| Crystal | Symmetry | System | lab value | Theory | Result |
|---|---|---|---|---|---|
| Ba1 Ga2 Ni1 | R-3m, rhombohedral | (11-20) slab, 4.1 Å film | - | SevenNet-0 (machine-learned potential) | surface energy 0.7 J/m2 |
| Ag7 Al1 | I4/mmm, tetragonal | (100) slab, 8.1 Å film | - | HSE06 | work function 4.3 eV |
| Ag3 Au4 | Immm, orthorhombic | (010) slab, 10.2 Å film | - | r²SCAN | surface energy 1.1 J/m2 |
| Al1 Cl1 S1 | P21/m, monoclinic | neutral vacancy on the Cl sublattice, 48-atom cell | - | optB88-vdW | calculated gap between filled and empty levels 1.323 eV |
| Ge1 Mo1 Si3 W1 | P4/mmm, tetragonal | Ta substitutional on W (next to 2 Ge and 8 Si), 1 in 8 | - | r²SCAN | substitution energy -0.4 eV |
| ZnGaBi | F-43m | neutral Bi-on-Ga antisite, 24-atom cell | - | r²SCAN | mean outward shift of the defect site's first shell of neighbours 0.094 Å; largest shift of a host atom 0.094 Å |
| Sr2Au4Ga3Al | C222 | Pd substituting for Au (site 3 of 3), 1 in 12 | - | r²SCAN | density of states within about 0.4 eV of the Fermi level 0.433 states/eV per atom |
| SnSSe | C2/m | sheet, 1 layer | SnSSe (alloy, P-3m1): band gap 1.59 eV (nanostructure, diffuse reflectance) | HSE06+D3 | calculated band gap 1.7 eV |